Crystal & Symmetry & System & Method & Remark & Mean atomic volume [Å3/atom] & measured \\
\hline
ScAgZnAl & F-43m & - & DFT-PBEsol & - & 16.6 & - \\
manganese(II) hydride (MnH2) & I4/mmm, no. 139 & at 5 GPa & SevenNet-l3i5 (machine-learned potential) & not the ground state & 6.1 & - \\
Ge3Si4C3 & Cm, no. 8 & at 12 GPa & PET-OMAD-S (machine-learned potential) & - & 13.0 & - \\
Bi2GeO5 & Cmc21, no. 36 & - & DFT-PBEsol & - & 14.4 & volume 14.46 Å³/atom (diffraction) \\
C16H10ZnN4O2 & P-1, no. 2 & +2.4% [100] uniaxial strain & r2SCAN+D3(BJ) & - & 9.8 & - \\
Sr2Ru2CP2 & C2/m, no. 12 & - & PET-OMat-S (machine-learned potential) & - & 19.2 & - \\
La2Au6Si & P-3m1, no. 164 & - & DFT (r2SCAN) & - & 21.4 & - \\
LaAu2Hg2 & I4/mmm, no. 139 & - & MACE-MPA-0 (machine-learned potential) & - & 24.9 & - \\